Calculated properties

According to MN12-SX, BiAs3 (R-3m) has a mean density of states in a window of roughly ±0.4 eV centred on E_F of 0.121 states/eV per atom.

According to HISS+SOC, an O dopant on a N site (site 2 of 2) in hexagonal Ta2N (P-31m) (sublattice concentration 1/9) has a mean density of states in a window of roughly ±0.4 eV centred on E_F of 0.318 states/eV per atom.

According to r2SCAN+SOC, Zr6Ru2Li3Zn (I4mm) has a mean density of states in a window of roughly ±0.4 eV centred on E_F of 0.850 states/eV per atom and a mixing energy relative to Zr3RuZn2 and Zr3RuLi2 in the P4/mmm structure of -18.43 meV atom⁻¹.

At the r2SCAN+SOC level, a Ga dopant on a Si site (next to 3 Fe, 1 Si and 5 Ti) in FeTi2Si2 (C2/m) (sublattice concentration 1/12) (remark: doubtful: the average over energy may be far from the value at the Fermi level itself, and can even change the other way) shows a mean density of states in a window of roughly ±0.4 eV centred on E_F of 0.603 states/eV per atom.

According to PBEsol, Zr substituting for Sc (4-fold site) in Sc8CS4 (R-3m) (12.5% Zr) has a mean density of states in a window of roughly ±0.4 eV centred on E_F of 0.546 states/eV per atom.

According to HSE06, a Zr dopant on an Al site in C11b Cr2Al (sublattice concentration 1/9) has a mean density of states in a window of roughly ±0.4 eV centred on E_F of 0.463 states/eV per atom.

At the vdW-DF3-opt2 level, Ir2ZnGa (P4/mmm) shows a mean density of states in a window of roughly ±0.4 eV centred on E_F of 0.289 states/eV per atom.

At the PBEsol level, a B dopant on a C site in Zr3AlC2 MAX phase (sublattice concentration 1/16) shows a mean density of states in a window of roughly ±0.4 eV centred on E_F of 0.337 states/eV per atom.

According to r2SCAN+rVV10, Ti2WNi (Fm-3m) has a mean density of states in a window of roughly ±0.4 eV centred on E_F of 0.603 states/eV per atom.

According to HSE06, a Ni dopant on a Pt site in La2Pt6PdB (R-3m) (sublattice concentration 1/24) has a mean density of states in a window of roughly ±0.4 eV centred on E_F of 0.386 states/eV per atom.

At the r2SCAN level, an O dopant on a N site in HfMoN (P4/nmm) (sublattice concentration 1/8) shows a mean density of states in a window of roughly ±0.4 eV centred on E_F of 0.353 states/eV per atom.

According to r2SCAN+SOC, a neutral Ir antisite on the Ta site in LaTa2Ir2 (I4/mmm) (25-atom simulation cell) has a mean density of states in a window of roughly ±0.4 eV centred on E_F of 0.664 states/eV per atom.

At the OFR2 level, a Sb dopant on a Si site (6-fold site) in Zr2Ni12Si7 (P-3) (sublattice concentration 1/14) shows a mean density of states in a window of roughly ±0.4 eV centred on E_F of 0.545 states/eV per atom.

At the HSE06 level, Sr2Pt2Al3 (C2/m) shows a mean density of states in a window of roughly ±0.4 eV centred on E_F of 0.327 states/eV per atom, a Voigt–Reuss–Hill shear modulus of 41.27 GPa, an aggregate Young's modulus Y (VRH) of 104.0 GPa, a Poisson's ratio (Hill) of 0.260, a v_L (polycrystal) of 4.301 km/s and a v_t (polycrystal) of 2.448 km/s.

According to r2SCAN, a Zn dopant on an Al site (next to 8 Al and 3 Mn) in Mn5Al8 (R3m) (sublattice concentration 1/16) (remark: doubtful) has a mean density of states in a window of roughly ±0.4 eV centred on E_F of 0.511 states/eV per atom, a spin polarisation in the vicinity of the Fermi level of -26.81 %, a cell spin magnetic moment of 16.93 μB and a maximum atom-resolved spin moment of 2.662 μB.

According to BLYP, Co4GaSe8 (F-43m) has a mean density of states in a window of roughly ±0.4 eV centred on E_F of 0.614 states/eV per atom.

At the LDA (VWN) level, Ti6Co7Al16 (Fm-3m) shows a mean density of states in a window of roughly ±0.4 eV centred on E_F of 0.755 states/eV per atom.

According to PBEsol, Mg substituting for Al in TiCu2Al (Fm-3m) (1 in 8) has a mean density of states in a window of roughly ±0.4 eV centred on E_F of 0.435 states/eV per atom.

At the rev-vdW-DF2 level, a neutral Te antisite on the Rh site (4-fold site) in Rh2Te (P31m) (27-atom simulation cell) (remark: doubtful: a label or description may not fit the structure that was computed) shows a mean density of states in a window of roughly ±0.4 eV centred on E_F of 0.522 states/eV per atom.

At the rSCAN level, Cu2GeTe3 (Cm) shows a mean density of states in a window of roughly ±0.4 eV centred on E_F of 0.199 states/eV per atom.

According to r2SCAN+SOC, a Si dopant on a P site in BaNbP2O8 (P-3m1) (sublattice concentration 1/6) has a mean density of states in a window of roughly ±0.4 eV centred on E_F of 0.336 states/eV per atom.

When TaCo2Al (Fm-3m) is measured, the ordered moment is 0.75 μB (for Co). According to LDA, L21 TaCo2Al has a mean density of states in a window of roughly ±0.4 eV centred on E_F of 0.756 states/eV per atom, a spin polarisation in the vicinity of the Fermi level of -6.31 % and a maximum atom-resolved spin moment of 0.734 μB.

At the r2SCAN+SOC level, a neutral missing La atom (next to 5 P and 1 Sb) in ordered LaP0.8Sb0.2 (C2/m) (30-atom simulation cell) shows a mean density of states in a window of roughly ±0.4 eV centred on E_F of 0.462 states/eV per atom.

At the r2SCAN level, a neutral Ir-on-Ta antisite in TaIrRh (P63/mmc) (36-atom cell) shows a mean density of states in a window of roughly ±0.4 eV centred on E_F of 0.734 states/eV per atom.

At the r2SCAN level, a neutral Pd vacancy (site 3 of 4) in ZrPd9Sb2 (P4/mmm) (24-atom cell) shows a mean density of states in a window of roughly ±0.4 eV centred on E_F of 0.472 states/eV per atom.

According to AM05, Hf2Ni9Al (P4/mmm) has a mean density of states in a window of roughly ±0.4 eV centred on E_F of 0.741 states/eV per atom.

According to HSEsol, a Sb dopant on an Al site (next to 8 Al and 4 Ti) in TiAl2 (I4_1/amd) (sublattice concentration 1/16) has a mean density of states in a window of roughly ±0.4 eV centred on E_F of 0.388 states/eV per atom.

According to PBEsol, Y4Rh3Au (P4/mmm) has a mean density of states in a window of roughly ±0.4 eV centred on E_F of 0.554 states/eV per atom.

According to r2SCAN, an Al dopant on a Mo site in MoAs2 (C2/m) (sublattice concentration 1/12) has a mean density of states in a window of roughly ±0.4 eV centred on E_F of 0.381 states/eV per atom.

According to PBEsol, a Pt dopant on a Pd site in Heusler ScPd2In (Fm-3m) (sublattice concentration 1/16) has a mean density of states in a window of roughly ±0.4 eV centred on E_F of 0.517 states/eV per atom.

At the rev-vdW-DF2 level, B2 AgCd shows a mean density of states in a window of roughly ±0.4 eV centred on E_F of 0.257 states/eV per atom.

According to mBEEF, AuAg2 (I4/mmm) has a mean density of states in a window of roughly ±0.4 eV centred on E_F of 0.267 states/eV per atom.